compound & space group & case & method & remark & result & observed \\
\hline
cesium mercury antimonide (CsHgSb) & R3m & - & DFT-LDA & doubtful: it includes the strain energy of another functional's geometry & formation energy from the elements -0.34 eV per atom & - \\
KCdClBr$_{2}$ & P2$_{1}$/m & - & MACE-MPA-0 (machine-learned potential) & doubtful: it relaxed to a cell whose proportions differ from the given one's by over 8% & formation energy from the elements -1.43 eV per atom & - \\
rock-salt SrS & Fm-3m & - & rSCAN & - & cell volume per atom 27.5 Å^3/atom & volume 27.26 Å³/atom (diffraction) \\
molybdenum nitride (MoN$_{2}$) & P$\bar{6}$m2 & - & r2SCAN meta-GGA & - & unit cell dimension a 2.910 Å; c 3.881 Å; mass density 7.235 g/cm3; mean distance to the closest neighbouring atom 1.626 Å; shortest N–neighbor distance in the first coordination shell 1.395 Å; distance from nitrogen to the furthest atom in its first coordination sphere 1.395 Å & - \\
Ag2HgSnTe4 & I-42m & - & GGA-PBEsol & - & formation energy from the elements -0.10 eV per atom & - \\
intermetallic CrIr$_{3}$ & Pm$\bar{3}$m & - & SCAN+rVV10 & - & magnetization M 0.32 μB per atom & - \\
NbRuPdCu & Pmmm & - & SCAN & - & cell volume per atom 14.1 Å^3/atom & - \\
barium gold zinc arsenide (Ba$_{3}$Au$_{2}$Zn$_{2}$As$_{4}$) & P$\bar{3}$m1 & - & r2SCAN meta-GGA & - & formation energy from the elements -0.94 eV per atom & - \\
In$_{4}$BP$_{3}$Sb$_{2}$ & Cm & - & r2SCAN meta-GGA & doubtful: the gap is so narrow that the bands may be inverted & m$_{h}$* (harmonic average over directions) 0.089 m₀ & - \\
C40 VSi$_{2}$ & P6$_{2}$22 & - & OFR2 & - & mean density of states in a window of roughly ±0.2 eV centred on E$_{F}$ 0.567 states/eV per atom & - \\
zinc tin phosphide (ZnSnP$_{2}$) & P$\bar{4}$m2 & (001) biaxial strain, ε = -1% & PBEsol+D3 & - & calculated E$_{gap}$ 0.55 eV & unstrained ZnSnP2 (I-42d): band gap 1.66 eV \\
lead tin telluride (PbSn$_{5}$Te$_{6}$) & C2/m & - & PET-MAD-S 1.6 (machine-learned potential) & without LO-TO splitting & highest phonon wavenumber at q = 0 (without LO–TO splitting) 111 cm⁻¹ & - \\
FeWF6 & Fm-3m & - & GGA-PBEsol & - & formation energy from the elements -2.16 eV per atom & - \\
SrCuSeF & P4/nmm & +2% axial strain along [110] at fixed cross-section & HISS & - & calculated minimum direct band gap 2.850 eV; E$_{strain}$ 2.188 meV atom⁻¹; axial stress under uniaxial loading (tensile positive) 1.865 GPa & SrCuSeF (P4/nmm): band gap 2.8 eV (film, UV-vis-NIR optical transmission) \\
gold cadmium iodide (AuCdI$_{3}$) & C2/m & - & HSE06+D3(BJ) & - & conduction-band effective mass 0.20 m₀ & - \\
LiHg$_{2}$BSe$_{4}$ & I$\bar{4}$ & (001) biaxial strain, ε = +3% & r2SCAN meta-GGA & - & lowest ω$_{opt}$(Γ) (< 0 if imaginary) 27.54 cm⁻¹ & - \\
CSi$_{3}$Ge$_{4}$ & P3m1 & - & r2SCAN meta-GGA & - & cell volume per atom 19.0 Å^3/atom & - \\
intermetallic MnCoNiIn & F$\bar{4}$3m & - & DFT-LDA & - & formation energy from the elements 0.05 eV per atom & - \\
cesium lead thallium chloride (CsPbTlCl$_{6}$) & P312 & - & MACE-MPA-0 (machine-learned potential) & - & lowest ω$_{opt}$(Γ) (< 0 if imaginary) 33.26 cm⁻¹ & - \\
barium arsenide (BaAs) & C2/m & - & GGA-PBEsol & - & formation energy from the elements -1.05 eV per atom & - \\
TiSi$_{2}$C$_{3}$ & P3m1 & - & optB88-vdW & - & m$_{h}$* (harmonic average over directions) 0.795 m₀ & - \\
AlBP2 & R3m & +1% uniaxial strain along [0001] & DFT-LDA & - & cell volume per atom 15.6 Å^3/atom & - \\
ScSeF & Cmcm & - & r2SCAN meta-GGA & - & cell volume per atom 18.3 Å^3/atom & - \\
magnesium zinc oxide (MgZnO$_{2}$) & Cmmm & (001) biaxial strain, ε = +0.75% & GGA-PBEsol & without LO-TO splitting & highest phonon wavenumber at q = 0 (without LO–TO splitting) 586 cm⁻¹ & - \\